Simulation summary

| compound | space group | case | theory | remark | result | experiment |
|---|---|---|---|---|---|---|
| zinc-blende SiSn | - | neutral interstitial Li atom (Li(i)), 32-atom supercell | r2SCAN | - | calculated maximum gap around the Fermi energy 0.787 eV; calculated highest occupied to lowest unoccupied eigenvalue gap 0.000 eV | - |
| γ-Ge3N4 | - | Al replacing Ge (AlGe) (4-fold site), site fraction 1/12 | PBEsol | - | calculated maximum gap around the Fermi energy 1.916 eV; calculated highest occupied to lowest unoccupied eigenvalue gap 0.000 eV | - |
| SiGe | Imm2 | C replacing Ge (CGe), 1-in-16 doping, with -1.2% equibiaxial strain parallel to (110) | PBE0@PBE | - | calculated maximum gap around the Fermi energy 1.497 eV; calculated highest occupied to lowest unoccupied eigenvalue gap 1.497 eV | Si0.5Ge0.5 (alloy, amorphous): optical gap 1.43 eV (film, hydrogenated a-Si,Ge:H, about 50 at.% Ge, magnetron sputtered, Tauc plot) |
| Al2PSb | P3m1 | neutral Sb-on-P antisite, 36-atom cell | r2SCAN | - | calculated maximum gap around the Fermi energy 0.785 eV; calculated highest occupied to lowest unoccupied eigenvalue gap 0.785 eV | - |
| Ga3Te2Se | - | Sb replacing Te (SbTe) (site 4 of 4) in a sheet, doped with 8.33% antimony | LDA | - | calculated maximum gap around the Fermi energy 1.382 eV; calculated highest occupied to lowest unoccupied eigenvalue gap 0.000 eV | - |
| Li2MgMn3O8 | R-3m | neutral Mn-on-Li antisite, 28-atom cell | PBE | - | calculated maximum gap around the Fermi energy 0.309 eV; calculated highest occupied to lowest unoccupied eigenvalue gap 0.000 eV | - |
| SnSiC2 | P3m1 | - | PBEsol | - | calculated maximum gap around the Fermi energy 1.593 eV; calculated highest occupied to lowest unoccupied eigenvalue gap 1.593 eV | - |
| BaSi6N8 | Imm2 | - | PBEsol+D3 | - | calculated maximum gap around the Fermi energy 3.218 eV; calculated highest occupied to lowest unoccupied eigenvalue gap 3.218 eV | - |
| WMoS3Te | Imm2 | neutral S antisite on the Te site (STe), 24-atom supercell | r2SCAN+rVV10 | - | calculated maximum gap around the Fermi energy 0.583 eV; calculated highest occupied to lowest unoccupied eigenvalue gap 0.583 eV | - |
| vacancy-ordered double perovskite Cs2SnCl6 | Fm-3m | - | HSE06@PBE | - | calculated maximum gap around the Fermi energy 4.053 eV; calculated highest occupied to lowest unoccupied eigenvalue gap 4.053 eV | optical gap 4.4 eV (cubic vacancy-ordered perovskite, powder, optical absorption) |
| AlVC2 | P6_3mc | neutral interstitial H atom (H(i)), 32-atom supercell | PBEsol | doubtful | calculated maximum gap around the Fermi energy 0.517 eV | - |
| Cs3TaO8 | I-42m | Cl replacing O (ClO) (site 1 of 2), site fraction 1/16 | r2SCAN | - | calculated maximum gap around the Fermi energy 1.948 eV; calculated highest occupied to lowest unoccupied eigenvalue gap 1.169 eV | - |
| HfSn2S5Se | P3m1 | - | HSEsol | - | calculated maximum gap around the Fermi energy 1.278 eV; calculated highest occupied to lowest unoccupied eigenvalue gap 1.278 eV | - |
| InAlPAs | Pmm2 | Si substituting for Al, 1 in 8 | LDA | - | calculated maximum gap around the Fermi energy 0.747 eV; calculated highest occupied to lowest unoccupied eigenvalue gap 0.000 eV | - |
| InGa2AlAs4 | P-4m2 | neutral As-site vacancy (VAs) (next to 2 Ga and 2 In), 64-atom supercell | HSEsol | - | calculated maximum gap around the Fermi energy 0.715 eV; calculated highest occupied to lowest unoccupied eigenvalue gap 0.230 eV; total spin moment ms of the cell 1 μB; highest spin magnetic moment among all atomic sites 0.094 μB | - |
| PbGeO3 | C2/m | - | HSE06 | - | calculated maximum gap around the Fermi energy 2.005 eV; calculated highest occupied to lowest unoccupied eigenvalue gap 2.005 eV | PbGeO3 (phase not stated): optical gap 3.94 eV (powder, nanostructure, flower-like microstructures of nanorods 100-300 nm wide, optical absorption edge) |
| zinc-blende MgSe | F-43m | Au substituting for Mg, 1 in 27 | PBEsol+D3 | - | calculated maximum gap around the Fermi energy 1.788 eV; calculated highest occupied to lowest unoccupied eigenvalue gap 0.000 eV | undoped MgSe (zincblende, F-43m): band gap 4.0 eV |
| BaPbS2O8 | Pmc2_1 | neutral S-site vacancy (VS) (site 2 of 2), 24-atom supercell | SCAN | - | calculated maximum gap around the Fermi energy 1.770 eV; calculated highest occupied to lowest unoccupied eigenvalue gap 0.490 eV | - |
| CdCl2 | - | Sb replacing Cd (SbCd) in a sheet, doped with 25% antimony | LAK | doubtful | calculated maximum gap around the Fermi energy 1.680 eV | - |
| SiGe2N4 | P1 | - | PBEsol | - | calculated maximum gap around the Fermi energy 2.905 eV; calculated highest occupied to lowest unoccupied eigenvalue gap 2.905 eV | - |
| GaAl5P6 | Cm | neutral H interstitial, 36-atom cell | revPBE | - | calculated maximum gap around the Fermi energy 1.371 eV; calculated highest occupied to lowest unoccupied eigenvalue gap 0.000 eV | - |
| Mg2C2O3S3 | C2 | N replacing O (NO) (3-fold site), site fraction 1/9 | PBE0@PBE | - | calculated maximum gap around the Fermi energy 2.453 eV; calculated highest occupied to lowest unoccupied eigenvalue gap 2.129 eV; total spin moment ms of the cell 1 μB; highest spin magnetic moment among all atomic sites 0.189 μB | - |
| MgO | Fm-3m | As substituting for O, 1 in 16 | r2SCAN+D4 | - | calculated maximum gap around the Fermi energy 3.412 eV; calculated highest occupied to lowest unoccupied eigenvalue gap 0.000 eV | undoped MgO (Fm-3m): band gap 7.8 eV (direct) |
| GaAl2PAs2 | Imm2 | neutral Ga-site vacancy (VGa), 30-atom supercell | PBE+D3(BJ) | doubtful: the moment doesn't fit the electron count, so bands are partly filled on this k-mesh | calculated maximum gap around the Fermi energy 1.359 eV; calculated highest occupied to lowest unoccupied eigenvalue gap 0.000 eV | - |